Relaxed structures from a DFT study of Be on Pb's site in Pb2ZrTiO6 (R3m)

They can include metastable forms and reference structures, such as a clean host or a free molecule. Learned potentials proposed many of the starting structures, and made any amorphous part.

A periodic cell (BeO36Pb11Ti6Zr6), relaxed in r2SCAN with forces of up to 0.33 eV/Å left:
60
Lattice="5.7339 -6.621 -4.7477 -2.867 8.2762 -4.7477 5.7339 6.621 4.7477" pbc="T T T"
O 3.185 0.268 -7.925
O 4.105 2.59 -7.68
Ti 2.848 1.674 -6.245
O 4.347 0.847 -5.356
O 5.729 -1.689 -5.258
O 2.825 3.232 -5.252
O 4.327 5.697 -5.35
O 7.139 5.74 -5.345
O 1.372 5.85 -5.263
Pb 5.798 3.362 -4.855
Zr 2.899 5.033 -3.956
Zr 5.618 0.004 -3.86
Zr 8.609 5.013 -3.935
Be -1.746 7.989 -3.939
O 7.133 -0.945 -2.858
O 5.926 1.769 -2.928
O 4.321 3.97 -2.877
O 1.386 4.149 -2.876
O 2.984 6.722 -2.88
O 4.183 9.155 -2.883
O 7.09 4.195 -2.829
O 1.462 9.001 -2.83
O 4.075 -0.717 -2.735
O 7.084 8.914 -2.663
Pb 5.983 -3.283 -2.575
Pb 2.766 1.946 -2.591
Pb 8.44 1.722 -2.501
Pb 5.701 6.763 -2.452
Pb 0.16 6.443 -2.393
Ti 2.841 -1.676 -1.499
Ti 8.676 -1.621 -1.508
Ti -0.038 3.238 -1.497
Ti 5.718 3.36 -1.525
Ti 2.849 8.301 -1.514
O 4.337 12.109 -0.67
O 4.349 2.3 -0.622
O 7.17 2.513 -0.566
O 1.515 2.597 -0.612
O 7.287 7.238 -0.563
O 4.389 7.509 -0.601
O 8.427 -0.031 -0.52
O 10.071 2.444 -0.538
O 5.655 4.909 -0.515
O 1.53 7.316 -0.542
O 2.765 9.848 -0.466
O 2.299 -0.238 -0.224
Pb 5.899 0.104 -0.1
Pb 2.731 5.041 -0.088
Pb 8.493 4.969 -0.058
Pb 5.707 10.021 -0.102
Zr 2.938 1.681 0.796
Zr 8.746 1.633 0.869
Zr 5.684 6.635 0.904
O 2.774 3.384 1.844
O 8.629 3.41 1.856
O 7.122 5.579 1.873
O 4.113 5.803 1.882
O 5.843 8.4 1.863
O 4.37 10.722 1.891
Pb 5.889 3.343 2.198

A periodic cell (BeO36Pb11Ti6Zr6, charge +2), relaxed in r2SCAN with forces of up to 0.12 eV/Å left:
60
Lattice="5.7339 -6.621 -4.7477 -2.867 8.2762 -4.7477 5.7339 6.621 4.7477" pbc="T T T"
Be 2.96 2.127 -8.554
O 2.997 0.424 -7.987
O 4.282 2.543 -7.689
O 1.683 2.525 -7.619
Ti 2.813 1.646 -6.146
O 4.301 0.68 -5.448
O 7.121 5.641 -5.404
O 4.284 5.791 -5.331
O 2.966 3.213 -5.168
O 1.431 5.857 -5.234
O 5.811 -1.944 -5.034
Pb 5.705 3.352 -4.796
Zr 5.777 -0.086 -4.015
Zr 8.519 5.125 -3.973
Zr 2.803 4.915 -3.874
O 5.621 1.753 -2.936
O 4.452 4.216 -2.869
O 3.028 6.751 -2.934
O 4.168 -0.75 -2.846
O 7.226 -0.744 -2.772
O 7.127 4.157 -2.838
Pb -0.285 6.815 -2.762
O -1.34 4.427 -2.698
O 1.615 9.124 -2.723
Pb 5.923 -3.338 -2.636
Pb 8.501 1.503 -2.574
O 1.497 4.045 -2.565
O 4.409 9.09 -2.634
Pb 3.192 1.558 -2.549
Pb 5.512 6.568 -2.537
Ti -0.088 3.468 -1.758
Ti 8.614 -1.654 -1.532
Ti 2.922 -1.616 -1.51
Ti 5.817 3.365 -1.518
Ti 2.872 8.283 -1.461
O 10.23 2.223 -0.566
O 7.25 2.492 -0.588
O 4.228 2.557 -0.623
O 4.316 7.317 -0.569
O 4.378 12.278 -0.609
O 8.494 -0.082 -0.479
O 2.894 0.019 -0.514
O 5.749 4.907 -0.48
O 1.505 7.406 -0.518
O 7.221 7.383 -0.527
Pb 5.467 9.969 -0.396
O 0.107 1.626 -0.311
O 3.042 9.826 -0.334
Pb 5.89 -0.264 -0.245
Pb 2.993 5.002 -0.162
Pb 8.528 4.976 -0.035
Zr 3.124 1.621 0.902
Zr 8.602 1.599 0.875
Zr 5.733 6.743 0.927
O 2.697 3.444 1.729
O 5.545 8.565 1.718
O 8.655 3.415 1.83
O 7.187 5.688 1.907
O 4.218 5.752 1.902
Pb 5.877 3.596 2.176

A periodic cell (BeO36Pb11Ti6Zr6, charge +4), relaxed in r2SCAN with forces of up to 0.17 eV/Å left:
60
Lattice="5.7339 -6.621 -4.7477 -2.867 8.2762 -4.7477 5.7339 6.621 4.7477" pbc="T T T"
Be 3.303 2.435 -8.663
O 1.802 2.517 -7.791
O 4.367 2.368 -7.488
Ti 2.993 1.618 -6.159
O 4.3 0.501 -5.479
O 1.338 5.614 -5.298
O 7.078 5.653 -5.295
O 4.247 5.821 -5.248
O 5.858 -1.888 -5.149
O 2.995 3.127 -5.107
Pb 0.02 3.478 -4.953
Pb 5.698 3.38 -4.891
Zr 8.549 4.903 -4.092
Zr 2.873 4.876 -3.923
Zr 5.737 0.006 -3.835
O 8.061 7.771 -3.437
O 4.217 -0.918 -2.857
O 5.536 1.786 -2.903
O 2.421 6.684 -2.898
O 4.438 4.284 -2.814
O -1.321 4.972 -2.783
O 4.334 8.804 -2.818
O 7.17 -0.843 -2.747
O 1.308 4.052 -2.726
O 7.179 4.144 -2.744
O 1.693 9.269 -2.745
Pb 5.932 -3.026 -2.568
Pb 8.679 1.492 -2.586
Pb 5.683 6.546 -2.53
Pb 3.035 1.504 -2.43
Pb 0.355 6.11 -2.176
Ti 2.85 -1.665 -1.484
Ti 8.673 -1.624 -1.51
Ti 5.753 3.349 -1.533
Ti 2.93 8.295 -1.536
Ti 0.004 2.994 -1.372
O 9.787 2.615 -0.723
O 7.191 7.399 -0.685
O 4.268 12.34 -0.658
O 8.605 -0.023 -0.585
O 4.128 2.583 -0.606
O 4.222 7.262 -0.615
O 1.319 7.393 -0.647
O 3.083 -0.057 -0.51
O 6.976 2.352 -0.485
O 5.714 4.894 -0.436
O 3.014 9.765 -0.296
O 0.935 1.851 -0.245
Pb 8.686 4.919 -0.163
Pb 5.715 -0.109 -0.146
Pb 3.059 4.909 -0.109
Zr 8.468 1.64 0.742
Zr 5.793 6.683 0.838
Zr 3.029 1.604 0.951
O 2.719 3.414 1.847
O 5.48 8.495 1.809
O 8.534 3.296 1.864
O 4.223 5.737 1.877
O 7.222 5.754 1.908
Pb 5.876 3.583 2.05

A periodic cell (BeO36Pb11Ti6Zr6, charge -1, atomic moments summing to 0.9 μB), relaxed in r2SCAN with forces of up to 0.15 eV/Å left:
60
Lattice="5.7339 -6.621 -4.7477 -2.867 8.2762 -4.7477 5.7339 6.621 4.7477" pbc="T T T"
O 3.162 0.279 -7.933
O 4.074 2.593 -7.654
Ti 2.843 1.691 -6.24
O 4.335 0.855 -5.358
O 4.329 5.655 -5.337
O 7.131 5.748 -5.345
O 1.422 5.851 -5.294
O 5.619 -1.695 -5.228
O 2.77 3.207 -5.203
Pb 5.808 3.399 -4.865
Pb 2.93 -1.658 -4.812
Zr 2.878 5.025 -3.95
Zr 8.613 5.024 -3.95
Zr 5.684 0.036 -3.879
Be -1.757 7.999 -3.918
O 5.849 1.797 -2.909
O 1.306 4.201 -2.874
O 2.964 6.722 -2.874
O 4.123 9.21 -2.873
O 7.094 -0.976 -2.813
O 4.101 -0.672 -2.777
O 4.254 3.967 -2.841
O 7.019 4.27 -2.84
O 1.405 8.976 -2.795
Pb 5.944 -3.179 -2.586
Pb 2.891 1.891 -2.576
O 7.058 8.914 -2.64
Pb 8.687 1.726 -2.486
Pb 0.194 6.481 -2.402
Pb 5.732 6.695 -2.446
Ti 2.843 -1.676 -1.529
Ti 8.678 -1.631 -1.529
Ti 0.025 3.252 -1.522
Ti 5.773 3.327 -1.546
Ti 2.866 8.306 -1.523
O 4.318 12.069 -0.659
O 4.34 2.257 -0.605
O 10.054 2.401 -0.556
O 7.169 2.53 -0.559
O 1.538 2.609 -0.615
O 7.281 7.198 -0.59
O 4.378 7.53 -0.607
O 8.41 -0.038 -0.5
O 5.541 4.915 -0.511
O 1.527 7.28 -0.548
O 2.707 9.833 -0.447
O 2.282 -0.207 -0.199
Pb 5.907 0.107 -0.119
Pb 2.849 5.025 -0.099
Pb 5.724 10.001 -0.114
Zr 2.919 1.671 0.814
Zr 8.753 1.609 0.853
Zr 5.746 6.607 0.876
O 2.82 3.408 1.836
O 8.659 3.408 1.829
O 5.782 8.381 1.845
O 7.119 5.577 1.896
O 4.088 5.881 1.875
O 4.285 10.672 1.909
Pb 5.954 3.299 2.154

A periodic cell (BeO36Pb11Ti6Zr6, charge +3, atomic moments summing to 0.9 μB), relaxed in r2SCAN with forces of up to 0.35 eV/Å left:
60
Lattice="5.7339 -6.621 -4.7477 -2.867 8.2762 -4.7477 5.7339 6.621 4.7477" pbc="T T T"
Be 2.896 1.903 -8.454
O 4.223 2.536 -7.71
O 1.647 2.464 -7.567
Ti 2.806 1.681 -6.073
O 4.324 0.724 -5.432
O 7.108 5.652 -5.411
O 4.291 5.814 -5.327
O 1.458 5.881 -5.252
O 4.848 -4.563 -5.21
O 2.976 3.253 -5.14
O 5.787 -1.998 -5.008
Pb 5.666 3.37 -4.814
Zr 5.742 -0.118 -4.038
Zr 8.491 5.099 -4.012
Zr 2.845 4.995 -3.869
O 8.715 6.985 -3.191
O 5.697 1.747 -2.934
O 3.051 6.812 -2.92
O 4.174 -0.704 -2.829
O 7.222 -0.736 -2.767
O 7.149 4.12 -2.839
O 4.461 4.225 -2.845
Pb -0.312 6.827 -2.802
Pb 8.252 1.647 -2.715
O -1.355 4.472 -2.71
O 1.591 9.141 -2.683
Pb 5.91 -3.312 -2.55
O 1.485 4.179 -2.585
O 4.415 9.142 -2.624
Pb 3.205 1.548 -2.538
Pb 5.552 6.629 -2.509
Ti -0.065 3.565 -1.849
Ti 2.912 -1.607 -1.52
Ti 8.616 -1.579 -1.528
Ti 5.779 3.398 -1.501
Ti 2.858 8.275 -1.466
O 4.248 2.547 -0.601
O 7.26 2.512 -0.578
O 4.355 7.35 -0.555
O 4.391 12.278 -0.621
O 8.531 -0.058 -0.451
O 2.893 0.021 -0.507
O 5.786 4.925 -0.469
O 1.54 7.396 -0.481
O 7.234 7.396 -0.458
Pb 5.474 10.01 -0.462
O 0.073 1.104 -0.411
Pb 5.866 -0.209 -0.283
O 3.046 9.82 -0.317
Pb 2.982 5.019 -0.125
Pb 8.438 4.997 -0.056
Zr 3.102 1.622 0.921
Zr 8.586 1.608 0.881
Zr 5.71 6.792 0.967
O 2.686 3.436 1.721
O 8.737 3.425 1.805
O 5.612 8.604 1.804
O 4.241 5.711 1.903
O 7.19 5.694 1.903
Pb 5.811 3.63 2.157

A periodic cell (BeO36Pb11Ti6Zr6), relaxed in r2SCAN with forces of up to 0.26 eV/Å left:
60
Lattice="5.7339 -6.621 -4.7477 -2.867 8.2762 -4.7477 5.7339 6.621 4.7477" pbc="T T T"
O 3.01 0.093 -7.518
O 4.239 2.557 -7.463
Ti 2.977 1.642 -6.397
O 4.448 0.878 -5.336
O 4.325 5.56 -5.333
O 1.445 5.728 -5.264
O 7.149 5.735 -5.257
O 5.61 -1.781 -5.143
O 1.658 0.693 -5.109
O 2.636 2.979 -4.81
Pb 5.741 3.442 -4.833
Be 1.768 1.894 -4.116
Zr 5.643 0.077 -3.867
Zr 2.814 4.898 -3.879
Zr 8.622 5.047 -3.872
O 0.575 1.819 -3.086
O 3.084 6.734 -2.92
O 7.17 -1.007 -2.849
O 4.233 -0.875 -2.755
O 5.849 1.778 -2.821
O 7.201 4.076 -2.822
O 4.505 4.218 -2.81
O 1.457 8.927 -2.795
O 7.29 9.032 -2.796
O 4.212 9.174 -2.806
Pb 5.633 -3.077 -2.599
Pb 8.536 1.909 -2.541
O 1.395 4.393 -2.545
Pb 5.563 6.517 -2.497
Pb 0.082 6.748 -2.53
Ti 8.557 -1.671 -1.488
Ti 2.858 -1.554 -1.519
Ti 5.68 3.264 -1.511
Ti 0.095 3.395 -1.548
Ti 2.855 8.275 -1.522
O 10.122 2.22 -0.683
O 7.261 2.532 -0.564
O 4.359 12.233 -0.577
O 5.81 4.967 -0.489
O 1.546 7.254 -0.546
O 4.371 7.461 -0.547
O 2.858 9.855 -0.496
O 8.403 -0.162 -0.402
O 4.466 2.43 -0.409
O 1.341 2.461 -0.4
Pb 5.447 10.141 -0.438
O 2.745 -0.148 -0.341
Pb 0.071 0.271 -0.226
Pb 5.808 0.025 -0.064
Pb 2.734 5.046 -0.075
Pb 8.455 4.981 -0.1
Zr 8.652 1.637 0.822
Zr 2.898 1.711 0.773
Zr 5.687 6.594 0.882
O 4.384 10.551 1.849
O 3.024 3.394 1.887
O 8.737 3.353 1.87
O 7.174 5.573 1.965
O 4.224 5.84 2.025
Pb 5.645 3.409 2.228

A periodic cell (BeO36Pb11Ti6Zr6, charge +2), relaxed in r2SCAN with forces of up to 0.14 eV/Å left:
60
Lattice="5.7339 -6.621 -4.7477 -2.867 8.2762 -4.7477 5.7339 6.621 4.7477" pbc="T T T"
O 4.26 2.386 -7.556
Ti 2.916 1.707 -6.238
O 2.799 3.364 -5.405
O 5.776 -1.694 -5.257
O 4.267 0.762 -5.318
O 1.492 5.841 -5.346
O 7.263 5.847 -5.334
O 4.486 5.799 -5.173
Pb 6.036 3.196 -4.988
Pb 3.024 -1.62 -4.774
Zr 2.901 5.131 -4.171
Zr 8.705 4.916 -3.882
Zr 5.719 0.083 -3.838
O 5.71 1.909 -2.925
O 1.453 4.038 -2.902
O 6.954 4.22 -2.892
O 2.837 6.692 -2.852
O 8.529 6.684 -2.884
O 7.284 9.044 -2.891
O 1.556 9.14 -2.917
O 4.272 -0.905 -2.839
O 7.29 -0.735 -2.818
O -1.198 4.161 -2.833
Pb 5.461 -3.324 -2.692
O 2.862 3.575 -2.7
O 4.255 9.098 -2.732
Pb 8.813 1.403 -2.586
Pb 5.999 6.571 -2.546
Pb 0.005 6.644 -2.437
Ti 2.948 8.203 -1.581
Ti 8.663 -1.689 -1.521
Ti 2.807 -1.566 -1.518
Be 2.913 2.592 -1.53
Ti -0.04 3.281 -1.492
Ti 5.918 3.256 -1.496
O 1.607 2.462 -0.704
O 4.23 2.461 -0.739
O 8.759 0.02 -0.576
O 5.607 4.951 -0.65
O 1.358 7.535 -0.589
O 7.119 7.48 -0.601
O 4.337 12.365 -0.564
O 7.152 2.486 -0.479
O 10.144 2.487 -0.478
O 4.213 7.464 -0.463
O 2.753 9.929 -0.522
O 2.966 -0.097 -0.421
Pb 5.452 0.082 -0.196
Pb 5.808 9.756 -0.177
Pb 2.901 5.128 -0.009
Zr 5.842 6.606 0.842
Zr 8.583 1.571 0.865
Zr 2.812 1.66 0.926
O 8.769 3.358 1.869
O 2.923 3.453 1.883
O 7.268 5.65 1.885
O 4.24 5.829 1.866
O 5.642 8.36 1.852
Pb 5.764 3.251 2.291
Pb 5.662 6.516 4.651

A periodic cell (BeO36Pb11Ti6Zr6, charge +4), relaxed in r2SCAN with forces of up to 0.14 eV/Å left:
60
Lattice="5.7339 -6.621 -4.7477 -2.867 8.2762 -4.7477 5.7339 6.621 4.7477" pbc="T T T"
O 4.133 2.673 -7.477
O 3.067 0.051 -7.265
Ti 2.793 1.764 -6.341
O 4.734 5.242 -5.302
O 1.515 5.985 -5.27
O 7.436 5.973 -5.327
O 5.465 -1.686 -5.227
O 4.666 1.361 -5.21
O 2.624 3.354 -5.242
O 1.68 0.702 -4.941
O 5.419 7.976 -4.896
Pb 5.713 3.304 -4.689
Zr 2.828 4.937 -3.906
Zr 5.799 -0.087 -3.829
Zr 8.663 5.182 -3.807
O 7.037 4.196 -2.97
O 3.267 -3.263 -2.921
O 4.034 -0.669 -2.908
O 5.972 1.746 -2.903
O 4.351 3.901 -2.925
O 3.221 6.781 -2.931
O 1.34 8.72 -2.944
O 7.278 -1.094 -2.759
Pb 8.414 1.993 -2.77
Pb 2.855 1.601 -2.692
O 1.347 4.209 -2.722
Pb 5.678 6.602 -2.661
O 3.927 9.682 -2.75
Pb 5.799 -3.385 -2.556
O 0.275 1.546 -2.588
O 6.973 8.875 -2.558
Pb -0.071 6.779 -2.444
Pb 2.833 11.563 -2.284
Ti 2.906 -1.685 -1.534
Ti 5.701 3.265 -1.453
Ti 0.069 3.404 -1.525
Ti 2.777 8.162 -1.549
Ti 8.741 -1.533 -1.412
O 2.651 -0.066 -0.624
O 10.183 1.992 -0.63
O 4.402 2.296 -0.598
O 7.283 2.579 -0.605
O 5.528 4.935 -0.573
O 1.588 7.147 -0.567
O 2.189 9.866 -0.597
O 4.404 12.003 -0.642
O 4.37 7.683 -0.541
O 1.503 2.82 -0.339
Pb 5.723 9.909 -0.268
Pb 5.66 0.076 -0.122
Pb 2.886 4.792 -0.137
Pb 8.546 4.938 -0.14
Zr 2.777 1.533 0.772
Zr 8.66 1.661 0.821
Zr 5.757 6.57 0.75
O 3.609 3.405 1.788
O 6.893 5.11 1.828
O 4.304 10.535 1.903
O 4.284 6.315 2.374
Be 4.975 7.506 3.14

A periodic cell (BeO36Pb11Ti6Zr6, charge +2), relaxed in r2SCAN with forces of up to 0.21 eV/Å left:
60
Lattice="5.7339 -6.621 -4.7477 -2.867 8.2762 -4.7477 5.7339 6.621 4.7477" pbc="T T T"
O 3.038 0.188 -7.586
O 1.585 2.652 -7.427
O 4.45 2.499 -7.263
Ti 2.782 1.734 -6.351
O 7.169 5.544 -5.401
O 4.394 5.627 -5.295
O 1.479 5.68 -5.299
O 4.349 0.702 -5.174
Pb 5.546 3.298 -5.064
O 5.617 -1.939 -5.04
Pb 2.853 -1.413 -5.043
O 2.961 3.125 -4.972
Zr 8.566 5.237 -4.006
Zr 5.799 -0.015 -3.902
Zr 2.791 4.955 -3.928
O 3.092 -3.151 -2.968
O 0.315 1.861 -3.046
O 6.211 1.796 -2.917
O 3.039 6.765 -2.917
O 7.388 -0.934 -2.837
O 1.717 -0.724 -2.816
Pb 2.694 1.635 -2.767
Pb 5.519 -3.189 -2.652
O 4.429 4.173 -2.687
O 1.603 9.181 -2.658
O 4.479 -0.778 -2.556
Pb 8.352 2.452 -2.61
O 1.392 4.257 -2.602
O 7.214 4.324 -2.621
Pb 5.532 6.668 -2.613
Pb -0.204 6.791 -2.59
O 4.37 9.17 -2.581
Ti 8.53 -1.772 -1.56
Ti 2.822 -1.65 -1.559
Ti 0.086 3.316 -1.588
Ti 2.799 8.171 -1.567
Ti 5.631 3.397 -1.452
Be 9.896 0.374 -1.212
O 9.971 1.932 -1.018
O 1.498 7.175 -0.652
O 7.312 2.473 -0.611
O 7.257 7.312 -0.589
O 4.403 12.243 -0.59
O 4.453 2.291 -0.526
O 1.416 2.404 -0.537
O 4.338 7.254 -0.546
Pb 5.49 -0.007 -0.366
O 3.034 -0.185 -0.278
O 8.756 -0.22 -0.3
Pb 2.78 5.002 -0.262
Pb 5.495 9.929 -0.273
O 5.696 4.77 -0.194
O 2.899 9.571 -0.034
Zr 2.747 1.613 0.781
Zr 8.558 1.642 0.886
Zr 5.735 6.658 0.86
O 3.117 3.454 1.756
Pb 5.5 3.222 2.033
O 4.282 10.677 2.01
O 4.411 6.096 2.329

A periodic cell (BeO36Pb11Ti6Zr6, charge +3, net moment 1 μB), relaxed in HSE06 with forces of up to 0.13 eV/Å left:
60
Lattice="5.7339 -6.621 -4.7477 -2.867 8.2762 -4.7477 5.7339 6.621 4.7477" pbc="T T T"
Be 2.909 1.898 -8.431
O 4.245 2.517 -7.735
O 1.66 2.46 -7.572
Ti 2.784 1.694 -6.05
O 4.306 0.755 -5.411
O 7.117 5.683 -5.417
O 4.292 5.824 -5.333
O 1.473 5.885 -5.269
O 4.872 -4.566 -5.212
O 2.962 3.271 -5.168
O 5.759 -1.962 -5.069
Pb 5.677 3.363 -4.775
Zr 5.745 -0.139 -4.036
Zr 8.48 5.113 -4.01
Zr 2.849 4.983 -3.853
O 8.718 6.974 -3.18
O 4.17 -0.715 -2.852
O 5.719 1.726 -2.944
O 7.134 4.116 -2.867
O 4.457 4.193 -2.853
O 3.068 6.786 -2.91
O 7.237 -0.766 -2.803
O -1.362 4.452 -2.772
Pb -0.352 6.85 -2.758
Pb 8.2 1.651 -2.698
O 1.597 9.095 -2.714
O 4.424 9.121 -2.655
O 1.453 4.183 -2.629
Pb 5.938 -3.319 -2.521
Pb 3.251 1.527 -2.521
Pb 5.539 6.626 -2.463
Ti -0.079 3.59 -1.886
Ti 2.937 -1.607 -1.491
Ti 8.619 -1.564 -1.505
Ti 5.783 3.406 -1.469
Ti 2.842 8.275 -1.45
O 4.274 2.532 -0.596
O 7.267 2.52 -0.591
O 4.393 12.299 -0.637
O 8.524 -0.05 -0.487
O 2.938 0.016 -0.534
O 5.773 4.919 -0.485
O 1.544 7.411 -0.482
O 4.35 7.379 -0.546
O 7.223 7.418 -0.455
O 0.033 1.105 -0.418
O 3.029 9.834 -0.361
Pb 5.431 10.01 -0.447
Pb 5.871 -0.218 -0.206
Pb 2.975 5.016 -0.068
Pb 8.448 4.998 -0.007
Zr 3.118 1.614 0.925
Zr 8.603 1.61 0.896
Zr 5.708 6.811 0.983
O 2.692 3.412 1.705
O 8.73 3.414 1.794
O 5.615 8.598 1.805
O 4.238 5.708 1.889
O 7.19 5.699 1.889
Pb 5.824 3.663 2.177

A periodic cell (BeO36Pb11Ti6Zr6, charge +2), relaxed in HSE06 with forces of up to 0.17 eV/Å left:
60
Lattice="5.7339 -6.621 -4.7477 -2.867 8.2762 -4.7477 5.7339 6.621 4.7477" pbc="T T T"
Be 2.961 2.127 -8.532
O 2.994 0.414 -7.97
O 4.292 2.533 -7.711
O 1.685 2.521 -7.621
Ti 2.79 1.658 -6.123
O 4.291 0.717 -5.434
O 7.132 5.669 -5.413
O 4.298 5.799 -5.343
O 1.443 5.852 -5.256
O 2.952 3.231 -5.2
O 5.796 -1.902 -5.094
Pb 3.039 8.008 -4.925
Pb 5.713 3.349 -4.757
Zr 5.78 -0.09 -4.005
Zr 8.509 5.145 -3.971
Zr 2.794 4.902 -3.858
O 4.172 -0.76 -2.861
O 5.638 1.737 -2.939
O 4.438 4.185 -2.881
O 7.116 4.155 -2.867
O 3.028 6.723 -2.929
O 7.239 -0.771 -2.807
O -1.35 4.401 -2.736
Pb -0.32 6.827 -2.716
O 1.612 9.091 -2.741
O 4.405 9.062 -2.69
Pb 5.951 -3.346 -2.611
Pb 8.481 1.501 -2.555
O 1.461 4.033 -2.613
Pb 3.239 1.546 -2.53
Pb 5.49 6.565 -2.506
Ti -0.107 3.489 -1.768
Ti 2.943 -1.614 -1.476
Ti 8.619 -1.644 -1.514
Ti 5.83 3.371 -1.494
Ti 2.853 8.287 -1.448
O 10.243 2.242 -0.553
O 4.253 2.543 -0.616
O 7.253 2.498 -0.601
O 4.317 7.341 -0.58
O 4.383 12.3 -0.614
O 8.504 -0.072 -0.521
O 2.932 0.013 -0.533
O 5.748 4.9 -0.504
O 1.514 7.425 -0.512
O 7.21 7.406 -0.525
O 3.042 9.836 -0.383
Pb 5.441 9.952 -0.365
O 0.079 1.646 -0.31
Pb 2.983 4.995 -0.107
Pb 8.533 4.981 0.015
Zr 3.136 1.615 0.907
Zr 8.617 1.607 0.884
Zr 5.727 6.749 0.934
O 2.706 3.425 1.716
O 5.523 8.548 1.716
O 8.64 3.405 1.824
O 4.213 5.743 1.874
O 7.189 5.69 1.888
Pb 5.903 3.606 2.2

A periodic cell (BeO36Pb11Ti6Zr6), relaxed in HSE06 with forces of up to 0.14 eV/Å left:
60
Lattice="5.7339 -6.621 -4.7477 -2.867 8.2762 -4.7477 5.7339 6.621 4.7477" pbc="T T T"
O 3.195 0.253 -7.941
O 4.134 2.552 -7.684
Ti 2.852 1.688 -6.23
O 4.329 0.836 -5.354
O 4.317 5.726 -5.356
O 7.129 5.75 -5.355
O 5.715 -1.693 -5.279
O 2.853 3.237 -5.278
O 1.359 5.84 -5.279
Pb 5.793 3.349 -4.807
Pb -0.021 3.388 -4.808
Zr 5.612 0.007 -3.852
Zr 2.905 5.031 -3.943
Zr 8.613 5.01 -3.938
Be -1.722 7.97 -3.916
O 7.131 -0.943 -2.885
O 5.889 1.764 -2.935
O 4.324 3.985 -2.888
O 1.393 4.13 -2.899
O 7.09 4.188 -2.858
O 2.958 6.717 -2.892
O 1.478 9.014 -2.855
O 4.198 9.137 -2.899
O 4.087 -0.745 -2.751
O 7.104 8.934 -2.682
Pb 2.758 1.96 -2.56
Pb 5.998 -3.261 -2.544
Pb 8.43 1.73 -2.471
Pb 0.164 6.446 -2.367
Pb 5.713 6.78 -2.42
Ti 2.847 -1.689 -1.48
Ti 8.688 -1.617 -1.492
Ti -0.042 3.235 -1.481
Ti 5.718 3.365 -1.51
Ti 2.846 8.303 -1.498
O 4.334 12.119 -0.687
O 4.328 2.331 -0.626
O 7.155 2.513 -0.593
O 10.061 2.46 -0.553
O 1.491 2.585 -0.624
O 1.52 7.341 -0.562
O 7.272 7.273 -0.582
O 4.367 7.497 -0.604
O 8.454 -0.03 -0.543
O 5.661 4.903 -0.534
O 2.782 9.849 -0.498
O 2.326 -0.251 -0.231
Pb 5.902 0.108 -0.045
Pb 2.733 5.039 -0.043
Pb 8.493 4.975 -0.008
Zr 2.937 1.679 0.813
Zr 8.752 1.625 0.878
Zr 5.686 6.638 0.912
O 2.765 3.379 1.839
O 8.616 3.402 1.837
O 7.12 5.594 1.859
O 4.122 5.785 1.864
O 5.813 8.392 1.861
O 4.366 10.713 1.864
Pb 5.903 3.336 2.205

A periodic cell (BeO36Pb11Ti6Zr6, charge +1, net moment 1 μB), relaxed in HSE06 with forces of up to 0.21 eV/Å left:
60
Lattice="5.7339 -6.621 -4.7477 -2.867 8.2762 -4.7477 5.7339 6.621 4.7477" pbc="T T T"
O 3.13 0.313 -7.924
O 4.153 2.546 -7.655
Ti 2.932 1.641 -6.19
O 7.137 5.752 -5.37
O 5.699 -1.691 -5.272
O 4.319 0.84 -5.305
O 2.809 3.236 -5.31
O 4.314 5.735 -5.348
O 1.357 5.859 -5.267
Pb 5.842 3.348 -4.817
Zr 2.908 4.984 -3.961
Zr 8.606 5.039 -3.921
Be -1.715 7.981 -3.903
Zr 5.671 0.002 -3.825
O 7.158 -0.947 -2.864
O 5.915 1.773 -2.928
O 4.306 3.963 -2.88
O 1.353 4.151 -2.901
O 7.056 4.228 -2.863
O 2.934 6.685 -2.89
O 1.484 8.996 -2.858
O 4.191 9.123 -2.888
O 4.096 -0.73 -2.75
O 7.122 8.961 -2.725
Pb 5.998 -3.289 -2.57
Pb 8.528 1.719 -2.526
Pb 2.796 1.922 -2.53
Pb 0.268 6.432 -2.396
Pb 5.674 6.691 -2.416
Ti 2.847 -1.684 -1.467
Ti 8.676 -1.605 -1.493
Ti -0.026 3.244 -1.466
Ti 5.718 3.353 -1.531
Ti 2.861 8.321 -1.493
O 4.319 12.142 -0.673
O 4.33 2.32 -0.631
O 7.168 2.536 -0.579
O 10.048 2.459 -0.566
O 1.486 2.579 -0.619
O 5.621 4.914 -0.573
O 1.515 7.34 -0.558
O 7.277 7.269 -0.6
O 4.348 7.492 -0.596
O 8.467 -0.021 -0.549
O 2.759 9.851 -0.476
O 2.33 -0.244 -0.224
Pb 5.85 0.009 -0.029
Pb 2.792 5.028 -0.047
Pb 8.556 5.039 0.001
Pb 5.683 10.017 -0.033
Zr 2.948 1.676 0.826
Zr 8.581 1.723 0.762
Zr 5.708 6.644 0.903
O 2.784 3.379 1.841
O 5.792 8.396 1.848
O 8.636 3.39 1.858
O 7.127 5.592 1.859
O 4.138 5.79 1.857
O 4.336 10.711 1.856
Pb 5.833 3.404 2.232
